Calculated properties

| formula | space group | case | theory | remark | result | experimental value |
|---|---|---|---|---|---|---|
| TiVC | I-4m2 | (100) surface, 4.1 Å film | r²SCAN+rVV10 | - | ionization energy 3.7 eV | - |
| tetragonal intermetallic Y2FeAl5Ga | I4mm | - | r²SCAN | doubtful | spin polarisation near the Fermi level -32.20 %; shear modulus (Hill average) 34.75 GPa; Young's modulus (Hill average) 91.90 GPa; highest zone-centre vibration of the computed cell 355.3 cm⁻¹; largest spin moment on one atom 2.183 μB; orbital moment of the most magnetic element 0.051 μB | - |
| tetragonal strontium gold indium germanide (SrAuIn2Ge) | I4mm | substitutional Na on the Sr site, 1 out of 5 | PET-OMat-S (machine-learned potential) | - | substitution energy 1.4 eV | - |
| cubic intermetallic BaAuGa | P213 | neutral Ba vacancy, pure-element reservoirs, 24-atom supercell | GGA-PBEsol | - | formation energy 2.8 eV | - |
| orthorhombic yttrium orthoscandate | Pnma | substitutional Au on the Sc site, 1 out of 8 | r²SCAN | - | net spin moment of the cell 2 μB; largest spin moment on one atom 0.904 μB | - |
| hexagonal delafossite CuO2Y | - | substitutional Na on the Cu site, 1 out of 8 | DD-RSH-CAM | - | theoretical widest gap near the Fermi level 4.791 eV; theoretical gap between filled and empty levels 4.791 eV | undoped CuO2Y (phase not stated): optical gap = 3.5 eV |
| Cu2GeS3 | Fdd2 | (010) surface, 16.7 Å film | HSE06 | - | theoretical smallest direct gap 1.452 eV | bulk Cu2GeS3 (Cc): band gap = 1.65 eV (powder, 295 K, quantum-efficiency edge) |
| cubic platinum ditelluride | Pa-3 | neutral Pt vacancy, in the platinum-rich limit, using a cell of 24 atoms | LDA | doubtful: it includes the strain energy of another functional's geometry | formation energy 0.9 eV | - |
| tetragonal niobium tungsten silicide (NbW3Si8) | P4/mmm | neutral Si vacancy (site 4 of 4), pure-element reservoirs, 48-atom supercell | PET-OMat-S (machine-learned potential) | - | formation energy 2.4 eV | - |
| chalcopyrite zinc silicon diarsenide | - | - | GGA-PBEsol | - | median energy of the optical transitions 3.701 eV | - |
| monoclinic potassium barium thorium sulfide (K2BaThS4) | P2/m | neutral interstitial Ba, pure-element reservoirs, 32-atom supercell | r²SCAN+rVV10 | - | formation energy 0.8 eV | - |
| rhombohedral BiSbSeTe2 | R-3m | sheet, 1L | HISS+SOC | - | electron effective mass 0.12 electron masses | - |